crystal; space group; system; functional; remark; bulk modulus [GPa]; experimental value
ε-ZrH₂; I4/mmm, tetragonal; -; PET-OMat-S (machine-learned potential); -; 131; bulk modulus = 125 GPa
Ti₂Si₃C₅; R3m, rhombohedral; -; PET-MAD-S 1.6 (machine-learned potential); -; 186; -
InGaAlP3; Cm; -; MACE-MPA-0 (machine-learned potential); -; 80; -
InAl₂Sb₃ (indium aluminum antimonide); P3m1, trigonal; -; PET-OMAD-S (machine-learned potential); -; 46; -
delta-TaN; Fm-3m; -; DFT (PBEsol); -; 360; TaN (P-6m2): bulk modulus = 369 GPa (powder, synchrotron XRD in a diamond anvil cell to 41 GPa)
Ag2PbAsI; P3m1; -; DFT (PBEsol); -; 40; -
InGaN2; P-4m2; -; DFT (PBEsol); -; 160; -
elpasolite Cs₂NaBiF₆; -; -; PET-OMat-S (machine-learned potential); -; 30; -
ordered Hg₀.₂Zn₀.₈S; I-4m2, tetragonal; -; DFT-LDA; -; 82; -
ordered In₀.₇₅Ga₀.₂₅Se; P3m1, trigonal; -; PBE+D3(BJ); -; 27; -
zinc-blende GaN; F-43m; -; r²SCAN+D4; -; 204; GaN (wurtzite, P63mc): bulk modulus = 210 GPa (Brillouin scattering)
MgI2; R-3m; -; DFT-LDA; -; 22; -
V₂W₂CN₃; Pmm2, orthorhombic; -; MACE-MPA-0 (machine-learned potential); -; 404; -
Cd3PbS4; Pm-3m; -; PET-OMAD-S (machine-learned potential); -; 67; -
LuSbAs; C2, monoclinic; -; PET-OMat-S (machine-learned potential); -; 68; -
bcc Tl; -; -; rev-vdW-DF2; -; 30; Tl (P63/mmc): bulk modulus = 35.9 GPa (300 K)
S; P3₁21, trigonal; -; PET-OMat-S (machine-learned potential); -; 6; S (Fddd): bulk modulus = 7.8 GPa (298 K)
zinc-blende InSb; F-43m; -; DFT (PBEsol); -; 43; bulk modulus = 46.5 GPa (zincblende, ultrasonic)
KYSi2O6; P4/mmm; at 4 GPa; DFT (PBEsol); -; 248; -
hcp Ni; -; -; EAM (force field); -; 157; Ni (Fm-3m): bulk modulus = 186 GPa
Pd2GeSi; P21; -; SevenNet-l3i5 (machine-learned potential); doubtful: it relaxed to a cell whose proportions differ from the given one's by over 8%; 138; -
ScTaO₄ (scandium tantalum oxide); Cmmm, orthorhombic; -; DFT (PBEsol); -; 203; -
PdZn₃ intermetallic; P-6m2, hexagonal; on the lattice of PdAg3; DFT-LDA; -; 47; -
SrAl₂ZrO₆ (strontium aluminum zirconium oxide); P-3m1, trigonal; -; MACE-MPA-0 (machine-learned potential); -; 149; -
ZnSnO₃ (zinc tin oxide); R32, rhombohedral; -; LDA+U; -; 187; -
CuTl₅Se₈ (copper thallium selenide); P-42m, tetragonal; -; PET-MAD-S 1.6 (machine-learned potential); -; 29; -
CoPtSi₂ (cobalt platinum silicide); P4/mmm, tetragonal; -; PET-OMat-S (machine-learned potential); doubtful: it relaxed to a cell whose proportions differ from the given one's by over 8%; 187; -
K2TaAsO6; Fm-3m; -; MACE-MPA-0 (machine-learned potential); -; 161; -
hcp Cu; P6₃/mmc, hexagonal; -; EAM (force field); -; 143; Cu (Fm-3m): bulk modulus = 142 GPa (isothermal)
ordered Ge₀.₇₅Si₀.₂₅; Cm, monoclinic; -; GFN1-xTB (tight binding); -; 73; -
BaSrNb₂O₆ (barium strontium niobium oxide); P4/mmm, tetragonal; -; MACE-MPA-0 (machine-learned potential); -; 163; -
PbZrO3; Pm-3m; on the lattice of PbTiO3; MACE-MPA-0 (machine-learned potential); -; 301; unstrained PbZrO3 (Pbam): bulk modulus = 102 GPa